DFT results

Al2GeS [I-42d] was studied in DFT-r2SCAN, where its hole mass (harmonic mean over directions) equals 0.553 m_e and its median energy of the optical transitions equals 4.276 eV.
Within HSE06+D3, 3R-moly disulfide is found to have a calculated smallest direct gap of 2.290 eV and a hole mass (harmonic mean over directions) of 0.716 m_e. When MoS2 (2H, P63/mmc) is measured, the hole mass is 0.8 m_e (in the basal plane, 20 K, ARPES).
C9H7As3 [P-1] was studied in HSE06+D3(BJ) (remark: doubtful), where its electron effective mass equals 1.38 m_e.
Within DFT-HSE06, Na2Se [P63/mmc] is found to have a calculated smallest direct gap of 2.047 eV.